{"compound": "Nb3W", "space_group": "No. 123", "method": "PET-OMat-S (machine-learned potential)", "V/N [Å³ per atom]": 17.6}
{"compound": "Hf6BSn2", "space_group": "P-62m", "method": "PET-OMat-S (machine-learned potential)", "V/N [Å³ per atom]": 20.2}
{"compound": "ScInO3", "space_group": "No. 194", "system": "(0001) biaxial strain, ε = -0.75%", "method": "MACE-MPA-0 (machine-learned potential)", "V/N [Å³ per atom]": 13.1}
{"compound": "Ga4Sr", "space_group": "No. 139", "method": "PET-OMAD-S (machine-learned potential)", "V/N [Å³ per atom]": 20.5, "measured": "volume = 21.19 Å³/atom (diffraction)"}
{"compound": "ordered Ge1.5Si1.5N4", "space_group": "No. 174", "system": "uniaxial [11-20] strain of -3%", "method": "PET-MAD-S 1.6+D3(BJ) (machine-learned potential)", "V/N [Å³ per atom]": 11.1}
{"compound": "AlB2-type WB2", "space_group": "P6/mmm", "method": "BLYP", "V/N [Å³ per atom]": 9.2, "measured": "volume = 8.03 Å³/atom (diffraction)"}
{"compound": "B2NP", "space_group": "No. 38", "method": "GFN1-xTB (tight binding)", "V/N [Å³ per atom]": 12.2}
{"compound": "Bi3Ba5", "space_group": "No. 193", "system": "uniaxial [1-100] strain of -1%", "method": "PBEsol", "V/N [Å³ per atom]": 43.4}
{"compound": "Al2CuRu", "space_group": "No. 65", "system": "(100) biaxial strain, ε = -1%", "method": "PET-MAD-S 1.6 (machine-learned potential)", "V/N [Å³ per atom]": 12.9}
{"compound": "AlCuNF", "space_group": "No. 156", "method": "MS2", "V/N [Å³ per atom]": 11.8}
{"compound": "rock salt tin monotelluride", "space_group": "No. 225", "method": "vdW-DF-cx", "V/N [Å³ per atom]": 32.2, "measured": "volume = 31.55 Å³/atom (diffraction)"}
{"compound": "NbCuO3", "space_group": "No. 63", "method": "PBEsol", "V/N [Å³ per atom]": 10.8, "measured": "NbCuO3 (C2/m): volume = 13.54 Å³/atom (diffraction)"}
{"compound": "HgPbS2", "space_group": "No. 156", "method": "rev-vdW-DF2", "V/N [Å³ per atom]": 30.5}
{"compound": "Al3GaIn2N6", "space_group": "No. 8", "system": "(001) biaxial strain, ε = -1.2%", "method": "MACE-MPA-0 (machine-learned potential)", "V/N [Å³ per atom]": 12.2}
{"compound": "WSTe", "space_group": "No. 164", "method": "rev-vdW-DF2", "V/N [Å³ per atom]": 21.5}
{"compound": "ScBi2TiO6", "space_group": "R3", "method": "PBE", "V/N [Å³ per atom]": 13.3}
{"compound": "NiAs-type nickel monoantimonide", "system": "(0001) biaxial strain, ε = -1%", "method": "PBEsol", "V/N [Å³ per atom]": 16.7, "measured": "unstrained NiSb (P63/mmc): volume = 17.22 Å³/atom (diffraction)"}
{"compound": "titania(B)", "space_group": "No. 12", "system": "(001) biaxial strain, ε = +0.8%", "method": "Buckingham (force field)", "V/N [Å³ per atom]": 12.1, "measured": "unstrained TiO2 (P42/mnm): volume = 10.39 Å³/atom (300 K, diffraction)"}
{"compound": "Co6WTa", "space_group": "No. 123", "method": "LDA", "remark": "doubtful", "V/N [Å³ per atom]": 11.1}
{"compound": "HfCoNa2O4", "space_group": "No. 12", "method": "PBEsol", "V/N [Å³ per atom]": 11.3}
{"compound": "molybdenum trisulphide", "space_group": "No. 221", "method": "PBE", "V/N [Å³ per atom]": 25.7}
{"compound": "In2AlScO6", "space_group": "No. 146", "method": "PBE", "V/N [Å³ per atom]": 11.7}
{"compound": "TaSi", "space_group": "No. 65", "method": "PBEsol", "V/N [Å³ per atom]": 15.4}
{"compound": "ordered Cd0.25Zn0.75Se", "space_group": "No. 25", "system": "(100) biaxial strain, ε = +1.2%", "method": "SevenNet-0 (machine-learned potential)", "V/N [Å³ per atom]": 25.4}
{"compound": "VFeBa2O6", "space_group": "No. 25", "system": "(100) biaxial strain, ε = -3%", "method": "PBEsol", "V/N [Å³ per atom]": 11.8}
{"compound": "Zn7S6Se", "space_group": "No. 160", "method": "LDA", "V/N [Å³ per atom]": 19.1}
{"compound": "Bi2PrO4I", "space_group": "No. 123", "method": "SevenNet-l3i5 (machine-learned potential)", "V/N [Å³ per atom]": 19.9, "measured": "volume = 18.94 Å³/atom (diffraction)"}
{"compound": "TaHfC2", "space_group": "No. 166", "method": "PBE", "V/N [Å³ per atom]": 11.8}
{"compound": "ordered Si0.5Ge0.5", "space_group": "No. 44", "method": "GFN1-xTB (tight binding)", "V/N [Å³ per atom]": 23.1}
{"compound": "zinc indate", "space_group": "No. 62", "system": "pressurized to 6 GPa", "method": "SevenNet-0 (machine-learned potential)", "V/N [Å³ per atom]": 12.7}
{"compound": "TiSnPb2O6", "space_group": "No. 38", "system": "(001) biaxial strain, ε = -0.5%", "method": "PBEsol", "V/N [Å³ per atom]": 13.1}
{"compound": "ordered NiGe0.25Si0.75", "space_group": "No. 6", "method": "PET-OMat-S (machine-learned potential)", "V/N [Å³ per atom]": 12.5}